Computed values

Task: estimate the DFT-r2SCAN result for ThTaO4Cl in P-1.
Answer: average volume per atom 18.3 A^3/atom

Q: What does DFT-r2SCAN give for CaCu2Ga in #194?
A: The average volume per atom is 18.8 A^3/atom.

Task: estimate the r2SCAN+rVV10 result for La2HfN2Te2 in I4/mmm.
Answer: average volume per atom 22.3 A^3/atom

Task: estimate the DFT-PBE result for CsCaBr2Cl in #74.
Answer: average volume per atom 36.2 A^3/atom

Q: What does r2SCAN+rVV10 give for NaBaP in #189?
A: The average volume per atom is 28.0 A^3/atom.
Experimentally, it has a volume of 28.37 Å³/atom (diffraction).

Q: What does DFT-r2SCAN give for HfZrAs4 in #11?
A: The average volume per atom is 19.0 A^3/atom.

Q: What does DFT-PBEsol give for Li2Ti3Ag5 in #129?
A: The average volume per atom is 16.7 A^3/atom.

Q: What does DFT-r2SCAN give for Ba2Ca3Sb3As in #193?
A: The average volume per atom is 34.9 A^3/atom.

Q: What does r2SCAN+rVV10 give for Ba2SbI in #227?
A: The average volume per atom is 45.2 A^3/atom.

Task: estimate the r2SCAN+rVV10 result for RbScF4 in #59.
Answer: average volume per atom 16.1 A^3/atom

Q: What does DFT-r2SCAN give for Sc5Mg3Ni2Cd2 in F-43m?
A: The average volume per atom is 20.5 A^3/atom.

Q: What does DFT-r2SCAN give for SrN in C2/m?
A: The average volume per atom is 21.4 A^3/atom.

Q: What does DFT-r2SCAN give for LiBH4S4 in Pc?
A: The average volume per atom is 15.4 A^3/atom.

Task: estimate the r2SCAN+U result for 8H hexagonal perovskite Ba2CrTaO6.
Answer: average volume per atom 13.5 A^3/atom

Q: What does r2SCAN+rVV10 give for KBeH3 in #62?
A: The average volume per atom is 12.8 A^3/atom.
As measured, KBeH3 (P21/c) has a volume of 16.82 Å³/atom (diffraction).

Task: estimate the DFT-PBE result for K2NaMnP2 in #72.
Answer: average volume per atom 25.1 A^3/atom

Task: estimate the DFT-r2SCAN result for Sr2NiFeO6 in Fm-3m.
Answer: average volume per atom 11.0 A^3/atom

Task: estimate the r2SCAN+rVV10 result for BaSrI4 in #11.
Answer: average volume per atom 40.1 A^3/atom

Q: What does DFT-r2SCAN give for K2RuTaO6 in #194?
A: The average volume per atom is 12.9 A^3/atom.

Q: What does DFT-PBEsol give for TiNbRu2As2 in #115?
A: The average volume per atom is 16.9 A^3/atom.

Q: What does r2SCANh give for strontium yttrium tantalate in #148?
A: The average volume per atom is 14.1 A^3/atom.
Measurements on Sr2YTaO6 (P21/c) find a volume of 14.04 Å³/atom (293 K, diffraction).

Q: What does DFT-r2SCAN give for antifluorite lithium selenide?
A: The average volume per atom is 17.9 A^3/atom.
As measured, it has a volume of 18.05 Å³/atom (diffraction).

Task: estimate the DFT-PBE result for CeCuAs2 in #129.
Answer: average volume per atom 19.8 A^3/atom

Q: What does r2SCAN+rVV10 give for Ni2MnSe4 in C2/m?
A: The average volume per atom is 17.9 A^3/atom.